Computed values

Within DFT (PBEsol), CuZn2 (P4/nmm) is found to have a V/N of 12.9 Å^3/atom.
Al2BaBi2O7 (R32) was studied in DD-PBE0, where its theoretical band gap equals 5.73 eV.
In the lab, unstrained AlCuO2 (R-3m) shows a static permittivity of 9.3 (single crystal, in the basal plane, infrared reflectance and fringe fit). Within r2SCAN+D4, 3R-AlCuO2 (+1.6% uniaxial strain along [11-20], other dimensions held) is found to have a static relative permittivity of 9.1.
CoNiPt (Imm2) was studied in HSE06 hybrid DFT, where its formation enthalpy equals -0.35 eV/atom.
Pb3SSnTe3 (R3m) (+2% uniaxial strain along [0001], other dimensions held) was studied in HSE06 hybrid DFT (remark: without LO-TO splitting), where its ω_max(Γ) equals 184 1/cm.
Within DFT (PBEsol), BO3PSr3 (P6_3/mmc) is found to have an average high-frequency dielectric constant of 4.877, a polarization-averaged long-wavelength refractive index of 2.208 and a birefringence (ne − no) of -0.092.
GeKSb (P3m1) was studied in WC, where its V/N equals 31.5 Å^3/atom.
Within optB88-vdW, LaNiN (P42/mmc) (remark: doubtful: it includes the strain energy of another functional's geometry) is found to have a formation enthalpy of -1.02 eV/atom.